Calculated properties

| Crystal | Space group | Case | Functional | V/N [A^3/atom] | expt. |
|---|---|---|---|---|---|
| W$_{2}$Se$_{5}$O | I4/mmm | - | r2SCAN meta-GGA | 26.2 | - |
| intermetallic LiZrRhSn | F$\bar{4}$3m | - | MS2 | 16.5 | - |
| ZrTaSi (zirconium tantalum silicide) | Imma | - | GGA-PBEsol | 17.5 | - |
| Cd$_{5}$Se$_{3}$Te$_{2}$ | R3m | -0.75% axial strain in the [0001] direction | GGA-PBEsol | 30.4 | - |
| ThCr2Si2-type ScCo$_{2}$Si$_{2}$ | - | - | r2SCAN meta-GGA | 13.4 | - |
| CaIn$_{4}$Sb$_{2}$ (calcium indium antimonide) | C2/m | - | r2SCAN meta-GGA | 27.4 | - |
| delafossite LaCuO$_{2}$ | R$\bar{3}$m | - | PBEsol+D3(BJ) | 17.4 | volume = 18.10 Å³/atom (diffraction) |
| intermetallic CaPtAl | P4/nmm | - | HSE06 hybrid DFT | 21.3 | CaPtAl (Pnma): volume = 19.82 Å³/atom (293 K, diffraction) |